DFT results

crystal  symmetry  system  functional  remark  result  experiment
K2Bi3F11  Cm  -  r²SCAN  -  volumetric mass density 5.94 g/cm³; energy relative to the most stable decomposition products 48 meV atom⁻¹  -
monoclinic cadmium diphosphate  C2/m, no. 12  -  PBE0  -  theoretical E$_g$ (direct) 6.25 eV; volumetric mass density 4.79 g/cm³  Cd2P2O7 (P-1): density 4.965 g/cm³ (288 K)
tetragonal Hg$_4$OF$_6$  P4$_2$/nmc, no. 137  ion: F, by: vacancy  the learned potential PET-MAD (on structures that it relaxed and DFT didn't)  -  vacancy-mediated F migration barrier (MLIP) 0.26 eV; F vacancy migration barrier for 3D diffusion (machine-learning potential) 0.29 eV  -
Si:Ga ([Ga] = 10^20.7 cm⁻³) grown at 875 °C  -  -  VASP (PBEsol)  -  thermal ionisation energy of the acceptor 0.0362 eV; supersaturation of the dopant 0.380 eV  -
Al2O3: α-Al2O3 with 1 N added and 3 O removed, in charge state +1, structure 61c7df  -  -  Ours   (PBEsol)  -  net change in energy since the start -0.24 eV  -
trigonal KBaSrPt  P3m1, no. 156  -  r2SCAN+rVV10  -  cell volume per atom 48.5 Å3/atom  -
tetragonal Mo$_2$OsB$_2$  P4/mbm, no. 127  -  r²SCAN  -  ΔH$_f$ -0.27 eV atom⁻¹  -
monoclinic monocalcium gallate  P2$_1$/m, no. 11  -  r²SCAN  -  volumetric mass density 4.92 g/cm³; energy relative to the most stable decomposition products 19 meV atom⁻¹; cohesive energy 5.17 eV atom⁻¹  -
triclinic CaSn(BO$_2$)(BO$_3$)  P1, no. 1  spin-paired calculation  r²SCAN  -  theoretical electronic band gap 3.76 eV  -
CaCu5-type ThNi$_5$  -  -  r²SCAN  -  net magnetic moment μ 0.23 Bohr magnetons per atom  -
WS$_2$ with Ta impurities at 10^20.62 cm⁻³, grown at 1100 °C under conditions corresponding to 0.65 on a scale from anion-poor (0) to anion-rich (1)  -  -  HSE06 defect energies in mass action  -  log₁₀ of the hole density in cm⁻³ 20.62; supersaturation of the dopant -0.0962 eV  -
tetragonal LuMn$_2$Si$_2$  I4/mmm, no. 139  -  r²SCAN  -  net magnetic moment μ 0.00 Bohr magnetons per atom  -
orthorhombic sodium cuprate(III)  Cmcm, no. 63  face: (0 1 0)  r2SCAN, with faces that a learned potential relaxed and DFT didn't  -  nanoparticle formation energy ΔE$_f$ at a size of 5 nm, using slab models relaxed only with a machine-learned interatomic potential -1.059 eV atom⁻¹  -
TiN2  I4/mcm  (110) surface  GGA-PBE  -  specific surface energy 1.57 J/m²  -
orthorhombic DyRuSi  Pnma, no. 62  -  r²SCAN  4f moments left out  net magnetic moment μ 0.00 Bohr magnetons per atom  -
hexagonal Ti$_3$OsGa$_5$  P$\bar{6}$2m, no. 189  -  r²SCAN  -  cell volume per atom 15.8 Å3/atom  -
monoclinic Ba$_8$Ge$_8$H$_3$  Pm, no. 6  (1 0 2) slab  r2SCAN+rVV10  -  specific surface energy 0.66 J/m²  -
Cs2Mg2(SO4)3  P3  -  r²SCAN  -  ΔH$_f$ -2.06 eV atom⁻¹  -
LiGaCl4  P21/c  -  r²SCAN  -  cell volume per atom 24.7 Å3/atom  -
hexagonal Lu$_2$In  P6$_3$/mmc, no. 194  (10$\bar{1}$2) slab  GGA-PBE  -  workfunction 3.64 eV  -
HO–Si–Si–H dimers at +1.5% strain  -  -  r2SCAN ΔSCF with a full core hole  -  Si 2p core-level shift of the left atom 0.79 eV  -
Sr3P6O6N8  P-3  -  an estimate of Eu²⁺'s light (r2SCAN+U ΔSCF and a learned potential's force constants)  -  predicted Stokes shift ΔS for Eu²⁺ 0.38 eV; estimated Eu(II) PL linewidth at T = 300 K 260 meV  -
FeSi-type PtGa  -  (1 1 0) slab  r²SCAN  -  specific surface energy 1.31 J/m²  -
trigonal magnesium difluoride  P$\bar{3}$1m, no. 162  (10$\bar{1}$1) slab  r²SCAN  -  specific surface energy 0.72 J/m²  -
orthorhombic strontium zincate  Pnma, no. 62  ion: Mn2+  a hybrid's calculation of manganese's light (HSE06 ΔSCF on r2SCAN+U's structure, scaled to measurement)  -  photon energy of Mn(II) emission 2.14 eV  -
Ta3WC4  Pm-3m  -  r²SCAN  -  cell volume per atom 10.9 Å3/atom  -
orthorhombic Ba$_2$ZnO$_3$  Immm, no. 71  -  HSE  -  theoretical E$_g$ (direct) 2.18 eV  -
monoclinic scandium oxyiodide  C2/m, no. 12  -  HSE06+D3  -  net magnetic moment μ 0.00 Bohr magnetons per atom  -
rhombohedral titanium(I) bromide  R$\bar{3}$m, no. 166  -  r2SCAN+rVV10  -  volumetric mass density 4.98 g/cm³; cohesive energy 4.18 eV atom⁻¹; N(E$_F$) 0.25 per eV per atom  -
monoclinic NaCu$_3$Ge$_2$O$_6$  C2/m, no. 12  -  r²SCAN  -  cell volume per atom 11.1 Å3/atom  -
orthorhombic barium lead oxide  Pnma, no. 62  -  r²SCAN  -  volumetric mass density 8.25 g/cm³; energy relative to the most stable decomposition products -30 meV atom⁻¹; cohesive energy 4.59 eV atom⁻¹  BaPbO3 (perovskite type): density 8.352 g/cm³ (X-ray cell volume)
L1_2 Rh$_3$Ta at Ta richness 0.2  -  -  Ours   (PBE, five facets)  -  avg. surface energy 2.36 J/m²; WF spread 246 meV; mean value of the surface stress 1.55 N/m  -